DFT results

When orthorhombic U2Ce3O10 (Immm) is calculated with r²SCAN+U (remark: the magnetic order is undecided), the maximum local magnetic moment is 0.96 Bohr magnetons, the saturation magnetization is 0.23 T, the modulus of the electron spin polarization P(EF) is 100 % and the energetic preference for ferromagnetism over the lowest-lying alternative ordering is 4 meV per magnetic atom.

When spinel Ni3O4 is calculated with DFT-PBE, the maximum local magnetic moment is 1.25 Bohr magnetons, the saturation magnetization is 0.00 T and the modulus of the electron spin polarization P(EF) is 100 %.

When hexagonal diboron trioxide (B2O3) (P63/m) is calculated with r²SCAN+rVV10, the shear modulus of elasticity is 26.1 GPa and the Young's modulus (Y) is 63.5 GPa. Experiment gives B2O3 (amorphous) a shear modulus of 6.8 GPa (glass, listed for glass transition range) and a Young's modulus of 17 GPa.

When tetragonal Al3Co5W2 (I4/m) is calculated with DFT (r2SCAN), the D_calc is 9.95 g/cm³, the E_hull (compound itself excluded from the hull) is 35 meV per atom, the energy of cohesion is 5.32 eV per atom and the total density of states (TDOS) at EF is 0.27 per eV per atom.

When monoclinic Hf3TeSe6 (P21/m) is calculated with r²SCAN+rVV10, the formation enthalpy is -1.34 eV per atom.

When tetragonal HgRb2F4 (I4/mmm) is calculated with hybrid DFT (HSE06), the atomic volume is 21.1 Å³/atom.

We ran r²SCAN+U on Sr4Sn3VO12 (P1) and found that its D_calc is 6.11 g/cm³ and its E_hull (compound itself excluded from the hull) is 25 meV per atom.

We ran DD-r²SCANH with spin-orbit coupling on tetragonal Ba2RaBr6 (I4/mmm) and found that its computed band-gap energy is 7.09 eV.

We ran r²SCAN+U+rVV10 on monoclinic CrRbCl3 (P21/c) and found that its D_calc is 3.16 g/cm³ and its E_hull (compound itself excluded from the hull) is -10 meV per atom.

We ran DFT (r2SCAN) on monoclinic LiGeTaO5 (C2/c) and found that its atomic volume is 12.5 Å³/atom. Experimentally, it has a volume of 12.59 Å³/atom (diffraction).

We ran hybrid DFT (HSE06) on rhombohedral TlNaSe2 (R-3m) and found that its computed direct gap Eg^dir is 0.97 eV.

When monoclinic La2O5Te (P21) is calculated with DFT-PBE, the formation enthalpy is -2.60 eV per atom.

When monoclinic Mo4Fe3CoO16 (Cm) is calculated with r²SCAN+U, the atomic volume is 13.7 Å³/atom.

When rhombohedral CrCoO3 (R3c) (transition: Curie) is calculated with r²SCAN+rVV10 fit to orders, Monte Carlo, the TC from Jij fitted to energies of spin configurations is 128 K.

We ran DFT (r2SCAN) on marcasite-type platinum dibismuthide and found that its formation enthalpy is -0.28 eV per atom.

When tetragonal Fe2BiRbO5 (P4/mmm) is calculated with r²SCAN+U, the maximum local magnetic moment is 3.72 Bohr magnetons, the saturation magnetization is 0.00 T and the energetic preference for ferromagnetism over the lowest-lying alternative ordering is -281 meV per magnetic atom.